Ge3 N8 Si2 Sn1 [Pm, #6] by PET-OMat-S (machine-learned potential) -> mean atomic volume 12.5 Å3/atom
S3 Si1 Zn1 [R3c, #161], +2% axial strain along [0001] at fixed cross-section by HSE06@PBE (remark: doubtful: the step to a band edge, which was taken from another method's bands, may not hold here) -> calculated Eg (direct) 1.013 eV
ordered W0.5Mo0.5O2 [Cmmm, #65], +1.5% uniaxial strain parallel to [010] by r²SCAN -> mean atomic volume 11.1 Å3/atom
Co3 Ni4 Sn4 [P3m1, #156] by GGA-PBEsol -> magnetic moment per atom 0.03 Bohr magnetons per atom
TiAl [P-6m2], +3% biaxial strain in the (0001) plane by GGA-PBE (remark: without LO-TO splitting) -> highest phonon wavenumber at q = 0 (without LO–TO splitting) 339 cm^-1
ordered Sn0.5Ge0.5 [C2/m, #12], ε_biax = +3% in the (010) plane by GGA-PBEsol -> lattice parameter a 6.314 Å, cell length b 5.326 Å, c lattice constant 6.192 Å, density 6.954 g cm⁻³, average nearest-neighbor distance ⟨dNN⟩ 2.733 Å, shortest Sn–X distance (X in the first shell) 2.832 Å
Co1 Ir1 [R-3m, #166] by r²SCAN (remark: not the ground state) -> magnetic moment per atom 1.29 Bohr magnetons per atom
ε-gallium selenide by HSE06@PBE -> calculated energy gap 1.52 eV; vs experimental value: band gap 1.96 eV (2H epsilon layered hexagonal, 300 K, photoconductivity spectroscopy)
Mo3 Re1 S8 [Pmm2, #25], +0.5% uniaxial strain parallel to [001] by GFN1-xTB (tight binding) (remark: doubtful: it relaxed to a cell whose proportions differ from the given one's by over 8%) -> density of states N(E) averaged over approximately EF ± 0.4 eV 0.231 states/eV per atom, E(ε) − E(0) 0.106 meV/atom, uniaxial normal stress (compression negative) 0.518 GPa
Co1 Nb1 Pt1 Si3 [Pmc21, #26] by GGA-PBE -> mean atomic volume 14.6 Å3/atom
disilicon dinitride oxide [Cmc21, #36], +1% uniaxial strain parallel to [100] by SCAN -> electron band mass 0.45 m0
4H-germanium by GFN1-xTB (tight binding) -> bulk modulus B0 70 GPa; vs experimental value: Ge (Fd-3m): bulk modulus 77 GPa (298 K)
ordered CdSe0.5Te0.5 [R3m, #160], ε_biax = -3.6% in the (0001) plane by GGA-PBEsol -> mean atomic volume 29.9 Å3/atom
N2 Sr1 Ti1 [P4/nmm, #129], at a pressure of 5 GPa by GGA-PBEsol -> lattice parameter a 3.821 Å, c lattice constant 7.529 Å, density 4.940 g cm⁻³, average nearest-neighbor distance ⟨dNN⟩ 2.043 Å, shortest N–X distance (X in the first shell) 1.814 Å, distance from N to its farthest first-shell neighbor 2.018 Å; vs experimental value: N2 Sr1 Ti1 (P4/nmm) at ambient pressure: a = 3.88, c = 7.699 Å (powder X-ray diffraction)
As3 Sb1 W1 [R-3c, #167] by PET-MAD-S 1.6 (machine-learned potential) -> C44 41.28 GPa
Ba1 Hf2 O6 Sr1 [P4/mmm, #123], -1% uniaxial strain parallel to [110] by HSE06@PBE (remark: doubtful: the cells may differ in a second way, such as a distortion that only some of them made, so their differences needn't come from the stated change) -> calculated Eg (direct) 5.559 eV